Calculated properties

When AlN (P63mc) is measured, the electronic permittivity is 4.6. When AlN (wurtzite, P63mc) is measured, the refractive index is 2.15 (300 K, infrared).
Task: estimate the DFT (LDA) result for rock-salt AlN.
Answer: average high-frequency dielectric constant 5.048, polarization-averaged long-wavelength refractive index 2.247 and ne − no 0.000

Q: What does DFT-r2SCAN give for TaWTe₄ (space group No. 164) (remark: doubtful: it includes the strain energy of another functional's geometry)?
A: The enthalpy of formation is -0.2 eV per atom.

Task: estimate the DFT-PBE result for Ta2O5 (space group Cmmm) (+1% uniaxial strain along [010]).
Answer: distance from Ta to its farthest first-shell neighbor 2.251 Å and mean transverse normal strain -0.283 %

Task: estimate the DFT-r2SCAN result for As₃Sb (space group No. 6) (under 0.5 GPa).
Answer: calculated band gap 0.0 eV

Q: What does DFT-r2SCAN give for TiZrSrBaO₆ (space group No. 25) (under biaxial strain of +3% in the (001) plane) (remark: doubtful)?
A: The me* is 1.62 m₀.

Task: estimate the DFT-r2SCAN result for ZrTiCN (space group No. 160).
Answer: enthalpy of formation -1.5 eV per atom

In the lab, CaSi2 (P-3m1) shows a volume of 22.25 Å³/atom (diffraction).
Q: What does PBEsol+D3(BJ) give for CaSi₂ (space group No. 141)?
A: The V/N is 19 Å³/atom.

Q: What does DFT-PBEsol give for ZnMgSSe (space group No. 156) (under biaxial strain of +1.2% in the (0001) plane)?
A: The (0001) out-of-plane strain is -1.006 %.

Q: What does DFT-PBE give for SnMg₂SiO₆ (space group No. 146) (remark: without LO-TO splitting)?
A: The ω_max(Γ) is 675 1/cm.

Task: estimate the PET-OMAD-S (machine-learned potential) result for KAg2NbS4 (space group I-42m) (remark: doubtful: it relaxed to a cell whose proportions differ from the given one's by over 8%; without LO-TO splitting).
Answer: ω_max(Γ) 411 1/cm

Q: What does GLLB-SC give for an ultrathin sheet of CdZnP₂S₆?
A: The me* is 0.29 m₀.

Task: estimate the DFT-PBEsol result for Ba2ZrTiO6 (space group Fm-3m) (started as Fm-3m).
Answer: enthalpy of formation -3.3 eV per atom

Q: What does DFT-r2SCAN give for tetragonal BaPbO3 (space group I4/mcm) (remark: doubtful: the gap is so narrow that the bands may be crossed or inverted)?
A: The calculated direct gap Eg,dir is 0.128 eV.

In the lab, ZnS (cubic, F-43m) shows a formation enthalpy of -205.2 kJ/mol, or -1.063 eV/atom (298 K).
Task: estimate the DFT (LDA) result for ZnS (space group No. 194) (starting from the NiAs-type structure) (remark: doubtful: it includes the strain energy of another functional's geometry).
Answer: enthalpy of formation -0.6 eV per atom

In the lab, unstrained NaCl (Fm-3m) shows a band gap of 8.6 eV (298 K).
Task: estimate the HSE06@PBE result for B1 NaCl (under uniaxial strain of +2% in the [001] direction, other dimensions fixed).
Answer: calculated direct gap Eg,dir 6.400 eV

When unstrained SnSrLi2S4 (I-42m) is measured, the optical gap is 3.1 eV (at an unstated temperature, from the absorption edge).
Q: What does GW (G0W0 from PBE) give for SnSrLi₂S₄ (space group No. 121) (+2.4% axial strain in the [100] direction)?
A: The calculated direct gap Eg,dir is 3.963 eV.

Task: estimate the DFT (LDA) result for ZrSiSe₄ (space group No. 65).
Answer: lowest zone-center optical phonon frequency (negative if imaginary) -29.79 1/cm

Task: estimate the DFT-PBEsol result for SbFeSe₃ (space group No. 146) (+0.8% axial strain in the [11-20] direction).
Answer: total magnetic moment per atom 0.0 μB/atom

Q: What does DFT-PBE give for Ni₄ErB (space group No. 191)?
A: The enthalpy of formation is -0.5 eV per atom.

Q: What does DFT-PBE give for Mg7SiN6 (space group Ibam) (-0.8% biaxial strain in the (001) plane)?
A: The distance from N to its farthest first-shell neighbor is 2.227 Å and the (001) out-of-plane strain is 0.801 %.

Q: What does HSEsol give for Sr₃SiSe (space group No. 156)?
A: The calculated band gap is 0.9 eV.

Q: What does HSE06@PBE give for BeBr₂ (space group No. 72) (under uniaxial strain of -3.6% in the [001] direction, other dimensions fixed)?
A: The calculated band gap is 6.5 eV.

Task: estimate the DFT (LDA) result for ReWS4 (space group P-6m2) (on the lattice of TaWS4).
Answer: average DOS within approximately ±0.2 eV of the Fermi level 0.602 states/eV per atom and highest spin moment of any atom 0.043 Bohr magnetons

Task: estimate the DFT-PBEsol result for MnNiSi (space group Pnma).
Answer: enthalpy of formation -0.5 eV per atom